Measurements on SeO2 (P42/mbc) find a volume of 14.65 Å³/atom (173 K, diffraction). Calculations on orthorhombic SeO2 [Fdd2] with HSE06 yield a volume of 14.4 Å³/atom. Calculations on monoclinic Ag2Ga2SeSTe2 [C2] with vdW-DF3-opt2 yield a volume of 26.4 Å³/atom. With SevenNet-0+D3(BJ) (machine-learned potential), we obtain for rhombohedral TiSnPtS6 [R3] (remark: doubtful: it relaxed to a cell whose proportions differ from the given one's by over 8%) a volume of 19.0 Å³/atom. Experiment gives unstrained BaSe3 (P-421m) a volume of 28.15 Å³/atom (diffraction). Calculations on tetragonal BaSe3 [P-421m] (uniaxial strain ε = +1.2% along [100]) with PET-MAD-S 1.6 (machine-learned potential) yield a volume of 28.9 Å³/atom.